Crystal & Space group & Case & Functional & Result & expt. \\
\hline
CdFeSi2O6 & #15 & - & PBE+U & lattice parameter a 10.05 Å; unit cell dimension b 9.290 Å; cell length c 5.429 Å; β (conventional cell) 108.7 ° & - \\
KLaRu2O6 & #123 & +2.4% uniaxial strain along [001] & GGA-PBE & lattice parameter a 3.967 Å; cell length c 7.919 Å; D_calc 6.343 g cm⁻³; ⟨d_NN⟩ 2.126 Å; min. O–1NN distance 1.916 Å; distance from O to its farthest first-shell neighbor 2.044 Å & - \\
KLi7Ni2O6 & C2/m & - & PBE+U & lattice parameter a 10.06 Å; unit cell dimension b 3.611 Å; cell length c 9.960 Å; β (conventional cell) 91.70 ° & - \\
AgInPt3O8 & #160 & - & GGA-PBEsol & lattice parameter a 6.175 Å; cell length c 14.96 Å; D_calc 9.435 g cm⁻³; ⟨d_NN⟩ 2.047 Å & - \\
2H-MoTe2 & P63/mmc & +1% biaxial strain in the (0001) plane & rev-vdW-DF2 & lattice parameter a 3.570 Å; cell length c 13.99 Å; D_calc 7.555 g cm⁻³; ⟨d_NN⟩ 2.738 Å; min. Mo–1NN distance 2.738 Å; distance from Mo to its farthest first-shell neighbor 2.738 Å & unstrained MoTe2 (2H, P63/mmc): a = 3.517 Å; unstrained MoTe2 (hexagonal, P63/mmc): density = 7.78 g/cm³ (powder, theoretical density from lattice constants) \\
Pt2Si3 & #194 & +2.4% biaxial strain in the (0001) plane & GGA-PBE & lattice parameter a 4.034 Å; cell length c 11.95 Å; D_calc 9.357 g cm⁻³; ⟨d_NN⟩ 2.487 Å; min. Pt–1NN distance 2.434 Å; distance from Pt to its farthest first-shell neighbor 2.726 Å & Pt2Si3 (P63/mmc): a = 3.841, c = 11.924 Å (film, X-ray diffraction) \\
AuCuSn2 & #156 & -1.2% biaxial strain in the (0001) plane & r²SCAN & lattice parameter a 4.205 Å; cell length c 16.00 Å; D_calc 10.12 g cm⁻³; ⟨d_NN⟩ 2.662 Å; min. Au–1NN distance 2.650 Å; distance from Au to its farthest first-shell neighbor 2.911 Å & - \\
Mo4SSe3Te4 & #6 & -1.6% uniaxial strain along [010] & r2SCAN+rVV10 & lattice parameter a 5.923 Å; unit cell dimension b 3.353 Å; cell length c 13.66 Å; D_calc 7.121 g cm⁻³; ⟨d_NN⟩ 2.564 Å; min. Se–1NN distance 2.535 Å & - \\